DFT results

Mn5CdSe in P4/mmm, -1.6% biaxial strain in the (001) plane by DFT (PBEsol) => strain normal to the (001) plane 1.788 %
Al2 Ca1 Si2 in P-3m1, No. 164, (0001)-plane biaxial strain: +1% by DFT (PBE) => lattice constant a 4.199 Å, lattice constant c 7.041 Å, density 2.320 g/cm³, mean distance to the nearest neighbour 2.637 Å, shortest distance from Si to its first shell of neighbours 2.532 Å, longest distance from Si to its first shell of neighbours 2.594 Å [experiment: unstrained Al2 Ca1 Si2 (trigonal Al2 Ca1 Si2-type, P-3m1): a = 4.137, c = 7.131 Å (298 K, single crystal X-ray diffraction)]
Fe4AsP in P4mm by SevenNet-0 (machine-learned potential) => elastic constant C11 168.4 GPa, elastic constant C12 97.52 GPa, elastic constant C13 114.6 GPa, elastic constant C33 273.4 GPa, elastic constant C44 -41.36 GPa
Ge1 N4 Si2 in Imma, No. 74, shear strain of +2.25% between the [010] and [001] directions by DFT (PBEsol) => energy relative to the unstrained cell 4.012 meV/atom, shear stress 6.450 GPa
C1 Hf1 N2 Zr2 in Immm, No. 71 by DFT (PBE) => lattice constant a 3.264 Å, lattice constant b 4.609 Å, lattice constant c 9.816 Å, density 9.019 g/cm³, mean distance to the nearest neighbour 2.285 Å
α′-Ag3In, under 20 GPa by DFT (PBEsol) => volume 15.5 Å³/atom [experiment: Ag3In (Pm-3m) at ambient pressure: volume = 17.79 Å³/atom (diffraction)]
Ag3 Cu1 Ni2 Sn2 in P-4m2, No. 115 by SevenNet-0 (machine-learned potential) => bulk modulus 103 GPa
Fe2 Hf1 Mo1 Sb2 in R3m, No. 160, (0001)-plane biaxial strain: +1% by DFT (PBEsol) => energy relative to the unstrained cell 2.775 meV/atom, mean in-plane stress, positive in tension 2.688 GPa
Ni17 Pr2 Si9 in Fmmm, No. 69 by DFT (PBE) => lattice constant a 10.89 Å, lattice constant b 11.29 Å, lattice constant c 11.44 Å
As1 I2 Sr2 Tl1 in P-6m2, No. 187 by PET-MAD-S 1.6 (machine-learned potential) => shear modulus (Hill average) 10.77 GPa, Young's modulus (Hill average) 28.31 GPa, elastic constant C11 35.66 GPa, elastic constant C12 21.88 GPa, elastic constant C13 16.44 GPa, elastic constant C33 48.96 GPa
Hf2 Mo1 N3 in P-3m1, No. 164 by DFT-LDA => calculated band gap 0.00 eV
Ga1 Sn1 in P63mc, No. 186 by r2SCAN+SOC => formation energy 0.17 eV/atom
Al1 Bi1 La2 O6 in P4/mmm, No. 123 by r2SCAN meta-GGA => volume 14.1 Å³/atom
In1 N6 Sc2 Y3 in Cm, No. 8 by DFT (PBEsol) => volume 13.0 Å³/atom
niobium phosphide in I41md, No. 109, (110)-plane biaxial strain: -3% by DFT (PBEsol) => lattice constant a 3.292 Å, lattice constant c 10.94 Å, density 6.942 g/cm³, mean distance to the nearest neighbour 2.444 Å, shortest distance from Nb to its first shell of neighbours 2.444 Å, longest distance from Nb to its first shell of neighbours 2.539 Å [experiment: unstrained NbP (NbP type, room-temperature phase, I41md): a = 3.325, c = 11.38 Å; unstrained NbP (β, I41md): density = 6.48 g/cm³]
rutile tin dioxide in P42/mnm, No. 136, (110)-plane biaxial strain: +1.5% by rigid-ion Morse (force field) => lowest optical phonon at the zone centre (negative if imaginary) 168.0 cm⁻¹
FePtPd in Imm2 by PBE+rVV10L => magnetic moment 1.22 μB/atom
Al1 Mo2 W1 in P2/m, No. 10, (100)-plane biaxial strain: +1.6% by r2SCAN meta-GGA => lattice constant a 2.688 Å, lattice constant b 4.468 Å, lattice constant c 5.398 Å, density 10.55 g/cm³, mean distance to the nearest neighbour 2.666 Å, shortest distance from W to its first shell of neighbours 2.688 Å
Ge1 Ni2 Zn1 Zr2 in Amm2, No. 38, [010] axis strained uniaxially by +2% by DFT (PBE) => magnetic moment 0.15 μB/atom
Bi1 Na6 Sb1 in P-6m2, No. 187 by PBE+D3(BJ) => shear modulus (Hill average) 13.72 GPa, Young's modulus (Hill average) 33.77 GPa, elastic constant C11 45.85 GPa, elastic constant C12 14.34 GPa, elastic constant C13 3.89 GPa
TiHfCN in R3m, +3.6% uniaxial strain along [1-100] by r2SCAN meta-GGA => density of states within about 0.2 eV of the Fermi level 0.303 states/eV per atom, mean Fermi velocity 6.501 10⁵ m/s, energy relative to the unstrained cell 19.58 meV/atom, uniaxial stress, positive in tension 15.45 GPa
bcc iridium by DFT-LDA (remark: doubtful) => magnetic moment 0.00 μB/atom
Hf1 S3 Se1 Sn1 in P3m1, No. 156 by rev-vdW-DF2 => formation energy -1.03 eV/atom
Ag1 Au2 in Immm, No. 71, (001)-plane biaxial strain: -1.5% by DFT (PBEsol) => lattice constant a 2.811 Å, lattice constant b 4.035 Å, lattice constant c 8.816 Å, density 16.66 g/cm³, mean distance to the nearest neighbour 2.811 Å, shortest distance from Au to its first shell of neighbours 2.811 Å